Q: What does DFT (r2SCAN) give for Ti2TaMoNb2C6 in C2 (-0.5% biaxial strain parallel to (001)) (remark: without LO-TO splitting)?
A: The highest Γ-point phonon frequency is 721 cm^-1.

Task: estimate the rVV10 result for InSiTe2S in C2 (under an applied pressure of 0.5 GPa) (remark: without LO-TO splitting).
Answer: highest Γ-point phonon frequency 499 cm^-1

Q: What does HISS give for HfSH2 in R3m (remark: without LO-TO splitting)?
A: The highest Γ-point phonon frequency is 1526 cm^-1.

Task: estimate the PET-OMat-S (machine-learned potential) result for CdSn4Te5 in I4/mmm (remark: without LO-TO splitting).
Answer: highest Γ-point phonon frequency 116 cm^-1

Measurements on unstrained MgGeO3 (R-3) find a highest zone-centre phonon of 722 cm⁻¹ (powder, Raman and infrared spectroscopy).
Q: What does HSE06+D3 give for MgGeO3 in P21/m (+3.6% biaxial strain parallel to (001)) (remark: without LO-TO splitting)?
A: The highest Γ-point phonon frequency is 837 cm^-1.

Q: What does DFT (r2SCAN) give for Be2AsP7 in P1 (remark: without LO-TO splitting)?
A: The highest Γ-point phonon frequency is 579 cm^-1.

Q: What does DFT (r2SCAN) give for TiIr4Al3 in I4/mmm (remark: without LO-TO splitting)?
A: The highest Γ-point phonon frequency is 417 cm^-1.

Task: estimate the PET-OMAD-S (machine-learned potential) result for Ta3TiC2 in Pm (remark: without LO-TO splitting).
Answer: highest Γ-point phonon frequency 704 cm^-1

Q: What does hybrid DFT (HSE06) give for InGa3NAs3 in Pm (remark: without LO-TO splitting)?
A: The highest Γ-point phonon frequency is 557 cm^-1.

Task: estimate the DFT (r2SCAN) result for cubic Hf3N4 in I-43d (-3% uniaxial strain along [110]) (remark: without LO-TO splitting).
Answer: highest Γ-point phonon frequency 713 cm^-1

Q: What does DFT (LDA) give for CaMg2Sb2 in P-3m1 (under an applied pressure of 2 GPa) (remark: without LO-TO splitting)?
A: The highest Γ-point phonon frequency is 259 cm^-1.

Q: What does DFT (PBEsol) give for MgWN2 in P63mc (remark: without LO-TO splitting)?
A: The highest Γ-point phonon frequency is 848 cm^-1.

Task: estimate the PET-OMat-S (machine-learned potential) result for NbTaMo4 in Cmmm (remark: without LO-TO splitting).
Answer: highest Γ-point phonon frequency 258 cm^-1

Task: estimate the PET-OMat-S (machine-learned potential) result for RbCu3S2 in C2/m (remark: without LO-TO splitting).
Answer: highest Γ-point phonon frequency 311 cm^-1

Task: estimate the HSE12 result for Ta3NbCo4Ge4 in P-43m (+1% strain along [110], no Poisson relaxation) (remark: without LO-TO splitting).
Answer: highest Γ-point phonon frequency 325 cm^-1

Q: What does DFT (PBEsol) give for Ca3N2 in P-3m1 (+2.4% biaxial strain parallel to (10-10)) (remark: without LO-TO splitting)?
A: The highest Γ-point phonon frequency is 420 cm^-1.